According to r²SCAN, TiNi$_{2}$Al$_{5}$ (space group P4/mmm) has a shear modulus G of 80 GPa and a Young's modulus of elasticity of 200 GPa.
According to r²SCAN+rVV10, BiNpTe (space group I4/mmm) has an average volume per atom of 31 A^3/atom.
According to r²SCAN, Fe$_{2}$CoPdN (space group P4/mmm) has a calculated band gap of 0.0 eV.
According to r²SCAN, Na$_{3}$Tl$_{5}$S$_{8}$ (space group C2) has a density ρ of 5.49 g/cm3 and a cohesive energy of the solid of 2.92 eV atom⁻¹.
According to HSE06, BiInO3 (space group Pnma) has a calculated band gap of 3.7 eV.
According to HSE06, Ba$_{2}$AuI$_{5}$ (space group C2/m) has an average volume per atom of 51 A^3/atom.
According to r²SCAN, BaMn$_{4}$GeSe$_{3}$ (space group Amm2) has a density ρ of 4.31 g/cm3 and a cohesive energy of the solid of 3.62 eV atom⁻¹.
At the r²SCAN fit to orders level, CdNiVO4 (space group #74) (transition: Curie) shows a Curie–Weiss temperature Θ$_{CW}$ from exchange parameters fitted to magnetic orderings of 79 K, a spin-wave bandwidth (total-energy mapping method) of 88 meV and a spin wave stiffness coefficient from exchange constants fitted to spin configurations of 30 meV Å².
According to HSE06+D3, nadorite (PbSbO$_{2}$Cl) has a calculated minimum direct energy gap of 2.75 eV, a density ρ of 7.29 g/cm3 and a formation energy with respect to competing phases of -71 meV atom⁻¹. Experiment gives PbSbO2Cl (Cmcm) a density of 7.2 g/cm³ (nadorite).
According to PBE, LaFePd4 (space group Cmmm) has a formation energy per atom of -0.5 eV atom⁻¹.
At the r²SCAN level, NaCaC2N (space group Cm) shows an average volume per atom of 14 A^3/atom.
At the r²SCAN level, GdAu2In (space group Fm-3m) shows an average volume per atom of 21 A^3/atom. In experiments on it, the volume is 20.89 Å³/atom (diffraction).
At the HSE06 level, CsAg$_{3}$HgTe$_{3}$ (space group Cmme) shows a calculated band gap of 0.3 eV.
At the r²SCAN level, Ba$_{2}$NiTeO$_{6}$ (space group Fm$\bar{3}$m) shows a density ρ of 6.94 g/cm3, a formation energy with respect to competing phases of 11 meV atom⁻¹ and a cohesive energy of the solid of 4.91 eV atom⁻¹.
According to PBE, ScHf$_{2}$O$_{6}$ (space group P4$_{2}$/mnm) has a density ρ of 7.12 g/cm3, a formation energy with respect to competing phases of 151 meV atom⁻¹, a cohesive energy of the solid of 7.11 eV atom⁻¹ and a total DOS at the Fermi energy of 0.61 per eV per atom.
According to r²SCAN, K$_{2}$NaLiBe$_{2}$F$_{8}$ (space group P$\bar{3}$m1) has a net spin moment of 0.0 μB per atom.
At the r²SCAN+rVV10 level, MnVO3 (space group R-3) shows an average volume per atom of 10 A^3/atom.
At the r²SCAN level, Zr$_{3}$Ni$_{2}$AuAl$_{3}$ (space group P$\bar{6}$2m) shows a shear modulus G of 69 GPa and a Young's modulus of elasticity of 178 GPa.
According to HSE06, BaSiO$_{3}$ (space group Pnma) has a calculated band gap of 5.9 eV.
At the r²SCAN level, FeNi$_{5}$ (space group P6$_{3}$22) shows a net spin moment of 1.1 μB per atom.
At the r²SCAN level, YPtSi (space group P$\bar{6}$m2) shows a density ρ of 8.66 g/cm3, a formation energy with respect to competing phases of 43 meV atom⁻¹, a cohesive energy of the solid of 6.07 eV atom⁻¹ and a total DOS at the Fermi energy of 0.68 per eV per atom.
According to evGW0 from r²SCAN, Cs2H17 (space group P3) has a smallest direct gap from eigenvalue self-consistent GW0 of 5.94 eV.
At the HSE06 level, KBiTi$_{2}$O$_{6}$ (space group I4mm) shows a calculated band gap of 4.3 eV. In experiments on K0.5Bi0.5TiO3 (alloy, P4mm), the optical gap is 3.01 eV (ceramic, direct-gap Tauc plot, UV-visible Tauc plot).
At the r²SCAN level, tetragonal KN$_{3}$ (space group I4/mcm) shows a density ρ of 2.06 g/cm3, a formation energy with respect to competing phases of -36 meV atom⁻¹ and a cohesive energy of the solid of 4.00 eV atom⁻¹. Measurements on KN3 (I4/mcm) find a density of 2.038 g/cm³.